{"compound": "HfZrZnGa", "space_group": "F222", "method": "DFT (r2SCAN)", "density of states within about 0.4 eV of the Fermi level [states/eV per atom]": 0.615}
{"compound": "InSb-IV", "space_group": "Cmcm", "method": "DFT (r2SCAN)", "density of states within about 0.4 eV of the Fermi level [states/eV per atom]": 0.376}
{"compound": "Bi2AsSe", "space_group": "C2/m", "method": "DFT (PBEsol)", "density of states within about 0.4 eV of the Fermi level [states/eV per atom]": 0.457}
{"compound": "Ti4NiPd", "space_group": "P4/mmm", "method": "optB86b-vdW", "density of states within about 0.4 eV of the Fermi level [states/eV per atom]": 0.858}
{"compound": "Au3Co2NiO6", "space_group": "C2/m", "method": "DFT (r2SCAN)", "remark": "not the ground state", "density of states within about 0.4 eV of the Fermi level [states/eV per atom]": 0.356, "spin polarisation near the Fermi level [%]": 34.23, "highest zone-centre vibration of the computed cell [cm⁻¹]": 650.1, "largest spin moment on one atom [μB]": 1.425}
{"compound": "YNi4Ge", "space_group": "Cmmm", "method": "DFT (PBEsol)", "density of states within about 0.4 eV of the Fermi level [states/eV per atom]": 0.675, "highest zone-centre vibration of the computed cell [cm⁻¹]": 321.1}
{"compound": "Ti3V3MoW2Co3", "space_group": "Imm2", "method": "rev-vdW-DF2", "density of states within about 0.4 eV of the Fermi level [states/eV per atom]": 0.818}
{"compound": "Zr2Sb", "space_group": "I4/mmm", "method": "SCAN", "density of states within about 0.4 eV of the Fermi level [states/eV per atom]": 0.657}
{"compound": "FeNiSb", "space_group": "P-62m", "method": "PBEsol+SOC", "remark": "not the ground state", "density of states within about 0.4 eV of the Fermi level [states/eV per atom]": 0.967, "largest spin moment on one atom [μB]": 2.392, "largest orbital moment on one atom, in size [μB]": 0.104}
{"compound": "V5Ga", "space_group": "P2/m", "method": "DFT (r2SCAN)", "density of states within about 0.4 eV of the Fermi level [states/eV per atom]": 0.979, "highest zone-centre vibration of the computed cell [cm⁻¹]": 317.7}
{"compound": "Pd3Al", "space_group": "R-3m", "method": "TM", "density of states within about 0.4 eV of the Fermi level [states/eV per atom]": 0.732}
{"compound": "ZrNbTiN3", "space_group": "P6_322", "method": "DFT (r2SCAN)", "density of states within about 0.4 eV of the Fermi level [states/eV per atom]": 0.536}
{"compound": "Hf6Se5S", "space_group": "P-62m", "method": "DFT (PBEsol)", "density of states within about 0.4 eV of the Fermi level [states/eV per atom]": 0.306, "shear modulus (Hill average) [GPa]": 88.98, "Young's modulus (Hill average) [GPa]": 220.5, "highest zone-centre vibration of the computed cell [cm⁻¹]": 294.0, "energy of mixing from HfSe and HfS in the P63/mmc structure [meV/atom]": 9.17, "Poisson's ratio (Hill average)": 0.239}
{"compound": "Mo2WRu3Ni6", "space_group": "C2/m", "system": "-3.6% biaxial strain in the (001) plane, other dimensions held", "method": "hybrid DFT (HSE06)", "density of states within about 0.4 eV of the Fermi level [states/eV per atom]": 0.504, "energy relative to the unstrained cell [meV/atom]": 76.59, "mean in-plane stress, positive in tension [GPa]": -30.55}
{"compound": "L10 CoPd", "method": "DFT (PBEsol)", "remark": "not the ground state", "density of states within about 0.4 eV of the Fermi level [states/eV per atom]": 1.962, "highest zone-centre vibration of the computed cell [cm⁻¹]": 236.9, "largest spin moment on one atom [μB]": 1.745, "measured": "Co0.5Pd0.5 (alloy, Fm-3m): ordered moment 1.97 μB (for Co, magnetic diffuse neutron scattering)"}
{"compound": "Sr4ZnAu", "space_group": "P4/mmm", "method": "WC", "density of states within about 0.4 eV of the Fermi level [states/eV per atom]": 1.127}
{"compound": "Ti8Mo2NiPt", "space_group": "I4/mmm", "method": "vdW-DF3-opt2", "density of states within about 0.4 eV of the Fermi level [states/eV per atom]": 1.289}
{"compound": "FePO", "space_group": "P21/c", "method": "DFT (LDA)", "density of states within about 0.4 eV of the Fermi level [states/eV per atom]": 0.845, "spin polarisation near the Fermi level [%]": -90.55, "largest spin moment on one atom [μB]": 1.029}
{"compound": "Pt3Tl", "space_group": "Pm-3m", "method": "r²SCAN+SOC", "density of states within about 0.4 eV of the Fermi level [states/eV per atom]": 0.695}
{"compound": "Nb2V2Au3", "space_group": "P3m1", "method": "PBEsol+SOC", "remark": "not the ground state", "density of states within about 0.4 eV of the Fermi level [states/eV per atom]": 1.125, "largest spin moment on one atom [μB]": 1.482, "largest orbital moment on one atom, in size [μB]": 0.080}
{"compound": "Ti2AgAl8", "space_group": "P4/mmm", "method": "DFT (PBEsol)", "density of states within about 0.4 eV of the Fermi level [states/eV per atom]": 0.423, "shear modulus (Hill average) [GPa]": 54.34, "Young's modulus (Hill average) [GPa]": 138.2, "elastic constant C11 [GPa]": 175.7, "elastic constant C12 [GPa]": 59.78, "elastic constant C13 [GPa]": 79.43}
{"compound": "La3AsPSe", "space_group": "C2/c", "method": "DFT (LDA)", "density of states within about 0.4 eV of the Fermi level [states/eV per atom]": 0.315}
{"compound": "Nb4S5Se3", "space_group": "Cm", "system": "on the lattice of Mo4S5Se3", "method": "r²SCAN+D3(BJ)-ATM", "density of states within about 0.4 eV of the Fermi level [states/eV per atom]": 0.671}
{"compound": "TaN", "space_group": "Pm-3m", "method": "MS0", "density of states within about 0.4 eV of the Fermi level [states/eV per atom]": 0.641}
{"compound": "Ta3Ni", "space_group": "Pm-3n", "method": "HISS", "remark": "doubtful: the average over energy may be far from the value at the Fermi level itself, and can even change the other way", "density of states within about 0.4 eV of the Fermi level [states/eV per atom]": 0.740}
{"compound": "Ga2Al3S8", "space_group": "C2/m", "method": "DFT (r2SCAN)", "density of states within about 0.4 eV of the Fermi level [states/eV per atom]": 0.271}
{"compound": "La2EuCaMg2", "space_group": "I4/mmm", "method": "AM05+U", "density of states within about 0.4 eV of the Fermi level [states/eV per atom]": 1.150, "spin polarisation near the Fermi level [%]": 2.17, "largest spin moment on one atom [μB]": 6.809}
{"compound": "Ti2VRh9", "space_group": "P-3m1", "method": "HSE12s", "density of states within about 0.4 eV of the Fermi level [states/eV per atom]": 0.497, "highest zone-centre vibration of the computed cell [cm⁻¹]": 283.2, "energy of mixing from TiRh3 and VRh3 in the Pm-3m structure [meV/atom]": -6.773}
{"compound": "V3Cr", "space_group": "Fm-3m", "method": "r²SCAN+rVV10", "density of states within about 0.4 eV of the Fermi level [states/eV per atom]": 1.339, "energy of mixing from V and Cr in the Im-3m structure [meV/atom]": -28.60}
{"compound": "HfMoN2", "space_group": "P312", "method": "TPSS", "density of states within about 0.4 eV of the Fermi level [states/eV per atom]": 0.309}
{"compound": "Pb2TeSe6", "space_group": "C2/m", "method": "EV93", "remark": "doubtful", "density of states within about 0.4 eV of the Fermi level [states/eV per atom]": 0.281}
{"compound": "WRh3", "space_group": "P63/mmc", "method": "optB86b-vdW", "density of states within about 0.4 eV of the Fermi level [states/eV per atom]": 0.723}